Calculated properties

Crystal, Symmetry, Functional, Result, experimental value
CsAgF3, I4/mcm, SevenNet-l3i5 (machine-learned potential), volume 19.0 Å³ per atom, volume = 17.94 Å³/atom (diffraction)
Hf4SnS3Se7, P3m1, PET-OMat-S+D3(BJ) (machine-learned potential), bulk modulus 38 GPa, -